rev-vdW-DF2 run on 3R-TaS2 (R3m), uniaxially strained by -1% along [1-100] finished: atomic volume = 19.2 A^3/atom [lab value: unstrained TaS2 (Fmm2): volume 35.06 Å³/atom (diffraction)]
HSE06 run on Ni4PtCo3 (Cm) (remark: doubtful: it includes the strain energy of another functional's geometry) finished: enthalpy of formation = -0.14 eV per atom